Calculated properties

## Ni2MnIn (Fm-3m)
revTPSS results
heat of formation: -0.13 eV per atom
experiment: formation enthalpy = -98 kJ/mol, or -0.254 eV per atom (give or take 0.021, by direct reaction calorimetry)

## LaAl (Cmcm, No. 63)
r2SCAN+D3 results
heat of formation: -0.46 eV per atom

## EuVO4 (I41/amd)
r2SCANh results
magnetization M: 1.00 μB per atom

## Cr2AlC MAX phase (P63/mmc, No. 194)
optB88-vdW results
elastic stiffness coefficient c33: 344 GPa
elastic stiffness coefficient c44: 128 GPa
elastic stiffness coefficient c66: 135 GPa

## rock-salt KBr (Fm-3m)
r2SCAN+rVV10 results
elastic stiffness coefficient c33: 44.7 GPa
elastic stiffness coefficient c44: 5.1 GPa
elastic stiffness coefficient c66: 5.1 GPa
experiment: C44 = 5.06 GPa (single crystal, 293 K)

## LiNbO3-type LiTaO3
revPBE results
calculated E_gap: 3.80 eV
experiment: band gap = 4.5 eV (UV absorption edge)

## LaCu2 (P6/mmm, No. 191)
LAK results
mean atomic volume: 22.1 A^3/atom
experiment: volume = 20.76 Å³/atom (diffraction)

## orthorhombic Ni2Si
revTPSS results
mean atomic volume: 10.5 A^3/atom
experiment: volume = 10.92 Å³/atom (diffraction)

## stannite-type Cu2ZnGeSe4
AM05 results
heat of formation: -0.34 eV per atom

## 1T-PtS2
RPBE results
remark: it relaxed far from the starting structure; the highest of several in any direction
wavenumber of the LO mode at the zone centre: 313 cm⁻¹

## double perovskite Ba2MgWO6
BLYP results
remark: the highest of several
wavenumber of the LO mode at the zone centre: 651 cm⁻¹

## rhombohedral KIO3 (R3m, No. 160)
r2SCAN+D3 results
clamped-ion dielectric permittivity ε(∞): 3.55

## GdPd3 (Pm-3m, No. 221)
rev-vdW-DF2 results
lattice parameter a: 4.113 Å
experiment: a = 4.08 Å (diffraction)

## full-Heusler Ru2TiGe
MACE-MPA-0 (a learned potential that was trained on PBE), at its own relaxed structure and not DFT's results
heat of formation: -0.70 eV per atom

## pseudobrookite MgTi2O5, r2SCAN-optimized structure
r2SCAN with spin-orbit coupling results
calculated E_gap: 3.26 eV
experiment: band gap = 3.6 eV (298 K)

## Sr2Co2O5 (Ima2, No. 46)
r2SCANh results
calculated E_gap: 2.04 eV